Computed values

With DFT (PBEsol), we obtain for chalcopyrite CuInTe2 an enthalpy of formation of -0.2 eV atom⁻¹. When it is measured, the formation enthalpy is -107.1 kJ/mol.
With DFT (PBE), we obtain for Sb substituting for As in In3P2As (I-4m2) (1 in 5) (remark: doubtful: it includes the strain energy of another functional's geometry) a ΔE_sub of 0.5 eV.
Calculations on ZrMoSe2Te2 (Pm) with DFT-LDA yield a density of states within about 0.4 eV of the Fermi energy of 0.512 states/eV per atom.
With DFT (PBE), we obtain for the B2 ScCu(110) surface (Pm-3m) (film thickness 13.8 Å) a mean nearest-neighbour distance of 2.711 Å, a slab thickness between the outermost nuclei of 11.62 Å and a shortest interatomic contact of 2.673 Å.
With PBE+D3(BJ), we obtain for a sheet of 3R-MoSSe (R3m) (2 layers) a calculated lowest direct band-gap energy E_dir of 1.136 eV.
Calculations on Hg substituting for In (site 3 of 3) in In3AlO6 (R3) (1 in 12) with BLYP yield a total magnetization of the cell of 0.999 μB and a max. atomic spin moment ms of 0.116 μB.
Calculations on the GePbCSn(11-20) surface (R3m) (film thickness 4.1 Å) with DFT (PBEsol) yield an IP of 4.6 eV.
Calculations on a thin (001)-oriented layer of SiO2 (thickness: approx. 9 Å) with DFT (PBE) yield a calculated band gap of 3.7 eV.
Calculations on Na2TaNbO6 (R3) with DFT (PBE) yield a volume per atom of 12 Å³ per atom.
Calculations on Pt substituting for Cu in TiCuAl4 (I-4m2) (1 in 4) with revPBE yield a density of states within about 0.4 eV of the Fermi energy of 0.424 states/eV per atom.
With rev-vdW-DF2, we obtain for Zn2PI (R3m) a hole conductivity effective mass (directional harmonic mean) of 0.216 m0.
Calculations on the (001) surface of Ag (Fm-3m) (12.4 Å film) with SCC-DFTB (tight binding) yield a density of states within about 0.2 eV of the Fermi energy of 0.337 states/eV per atom.
Calculations on zinc-blende GeC with r2SCAN meta-GGA yield a highest phonon frequency at q = 0 for the cell used in the calculation of 775.2 1/cm and an enthalpy of mixing ΔH_mix with respect to pure Fd-3m germanium and Fd-3m carbon of 317.4 meV atom⁻¹.
With PBE+D3, we obtain for the InGaBi2(11-20) surface (P3m1) (film thickness 7.0 Å) an IP of 4.5 eV.
With DFT (PBEsol), we obtain for the ZrGeTe(100) surface (P4/nmm) (film thickness 15.5 Å) a vacuum work function of 4.2 eV.
Calculations on Sn3Ge9Si4 (P3m1) with DFT (PBEsol) yield an a-axis lattice constant of 4.083 Å and a c of 26.80 Å.
Calculations on a 2D sheet of HfSn2S6 (C2/m) (2L) with DFT-LDA yield an electron band mass of 1.16 m0.
Calculations on Ga4C3 (R-3m) with PET-OMAD-S (machine-learned potential) yield a compression modulus of 140 GPa.
Calculations on the CuCrS2(11-20) surface (R3m) (film thickness 3.5 Å) with r2SCAN meta-GGA (remark: doubtful: it includes the strain energy of another functional's geometry) yield a surface energy of 0.6 J m-2.
With DFT (PBE), we obtain for the Al3Zn(111) surface (Pm-3m) (film thickness 13.9 Å) a surface energy of 0.7 J m-2.
With MS2, we obtain for the zinc-blende SnC(110) surface (F-43m) (slab thickness 10.8 Å, H-passivated) a CBM depth below vacuum of 3.0 eV.
Calculations on the (100) surface of HfTiO4 (P-421m) (7.1 Å film) with DFT (PBEsol) yield an IP of 7.6 eV.
Calculations on wurtzite CdTe (P63mc) with r²SCAN+D4 yield a calculated lowest direct band-gap energy E_dir of 1.253 eV. As measured, CdTe (P63mc) has a band gap of 1.47 eV (film, UV-Vis absorption).
Calculations on NaNO2 (Imm2) with MACE-MPA-0+D3(BJ) (machine-learned potential) yield a volume per atom of 13 Å³ per atom. Experimentally, it has a volume of 13.92 Å³/atom (diffraction).